Calculated properties

PET-OMat-S (machine-learned potential) run on 2H-SiGe, +0.8% biaxial strain in the (10-10) plane finished: wavenumber of the lowest-lying optical phonon at the Brillouin zone centre (negative if imaginary) = 74.37 cm^-1
PBE+D3(BJ) run on rock salt LaAs (Fm-3m) (remark: without LO-TO splitting) finished: highest phonon wavenumber at q = 0 (without LO–TO splitting) = 138 cm^-1
LDA run on tetragonal BaSrTi₂Se₆ (P4/mmm) (remark: doubtful) finished: density of electronic states g(E) within roughly 0.2 eV on either side of the Fermi level = 0.363 states/eV per atom
PBE run on cryolite-type Na₃ScCl₆, -2.4% biaxial strain in the (001) plane finished: length of lattice vector a = 6.622 angstrom, b lattice parameter = 7.033 angstrom, c = 12.34 angstrom, calculated density = 2.258 g/cc, mean nearest-neighbour (NN) spacing = 2.581 angstrom, shortest Cl–neighbor distance in the first coordination shell = 2.477 angstrom
LDA run on trigonal Te (P3₁21), +1.2% biaxial strain in the (0001) plane finished: mean atomic volume = 31 Å^3/atom [measured: unstrained Te (P3221): volume 33.77 Å³/atom (diffraction)]
RPBE run on Ru (Fm-3m) finished: mean atomic volume = 14 Å^3/atom [measured: Ru (P63/mmc): volume 13.55 Å³/atom (diffraction)]
PBE+D3(BJ) run on NaLiB2O4 (I-4) (remark: doubtful: the cell isn't fully relaxed) finished: hole eff. mass (directional harmonic avg.) = 3.291 m_e
PBEsol run on orthorhombic TaNbO₅ (Pmc2₁), +1.2% biaxial strain in the (010) plane finished: E_strained − E_unstrained = 0.532 meV/atom, average in-plane normal stress (+ tensile, − compressive) = 0.789 GPa
GFN1-xTB (tight binding) run on trigonal W₂Mo₂S₇Te (P3m1) finished: average electron effective mass = 0.89 m_e
LDA run on trigonal VSn₂S₆ (P-3m1), +2% biaxial strain in the (0001) plane, other dimensions held finished: density of electronic states g(E) within roughly 0.2 eV on either side of the Fermi level = 0.385 states/eV per atom, spin polarization ratio near the Fermi energy = 83.40 %, maximum local spin moment = 1.492 Bohr magnetons
MACE-MPA-0 (machine-learned potential) run on orthorhombic Ba₂TiPbO₆ (Amm2) finished: mean atomic volume = 15 Å^3/atom
PET-OMat-S+D3(BJ) (machine-learned potential) run on Zn3HgS3Se (Pm) finished: K0 = 66 GPa
SevenNet-l3i5+D3(BJ) (machine-learned potential) run on SnPtS2Se2 (Pm) finished: K0 = 44 GPa
PBE run on orthorhombic Ga₅AlAs₆ (C222) finished: average electron effective mass = 0.03 m_e
PBEsol run on TiO2 (Pnma), +1.5% shear strain between [100] and [001] (remark: without LO-TO splitting) finished: highest phonon wavenumber at q = 0 (without LO–TO splitting) = 1003 cm^-1 [measured: unstrained TiO2 (rutile, P42/mnm): highest zone-centre phonon 24.78 THz (B2g mode, Raman scattering)]
PBE+D3(BJ) run on wurtzite ZnSe (P6₃mc) finished: mean atomic volume = 23 Å^3/atom [measured: volume 22.39 Å³/atom (diffraction)]